{"formula": "rhombohedral Bi2 S1 Se2", "sg": "R-3m, no. 166", "xc": "HSE06+D3", "a-axis length [Å]": 4.085, "c lattice constant [Å]": 29.17, "density [g/cc]": 7.185, "mean nearest-neighbour distance [Å]": 2.859}
{"formula": "tetragonal Hf1 In1 Zn1 Zr1", "sg": "I4/mmm, no. 139", "xc": "r²SCAN+D3(BJ)-ATM", "atomic volume [Å^3/atom]": 19.6}
{"formula": "Sn3As2SeS5", "sg": "P1", "case": "-1% biaxial strain in the (010) plane", "xc": "PET-OMAD-S (machine-learned potential)", "elastic strain energy [meV atom⁻¹]": 0.620, "mean in-plane stress σ_∥ (positive = tensile) [GPa]": -0.413}
{"formula": "monoclinic Bi3 Cd3 S2 Sc3 Se1", "sg": "Cm, no. 8", "xc": "PET-OMat-S (machine-learned potential)", "atomic volume [Å^3/atom]": 32.9}
{"formula": "triclinic Al2 Ga2 S1 Se2 Te3", "sg": "P1, no. 1", "xc": "GGA-PBEsol", "atomic volume [Å^3/atom]": 27.5}
{"formula": "tetragonal As4 Be1 Ge2 Zn1", "sg": "I-4, no. 82", "case": "ε_[110] = +1%, uniaxial", "xc": "r²SCAN", "lowest zone-centre optic mode frequency (negative when imaginary) [cm⁻¹]": 90.72}
{"formula": "orthorhombic H2 I1 Rb1", "sg": "Pmmn, no. 59", "xc": "r²SCAN+D3(BJ)", "formation energy [eV per atom]": -0.94}
{"formula": "tetragonal Mg1 O2 Zn1", "sg": "P-4m2, no. 115", "xc": "HSE", "computed VBM–CBM gap [eV]": 3.70, "measured": "Mg1 O2 Zn1 (alloy, P63mc): band gap = 4.5 eV (film)"}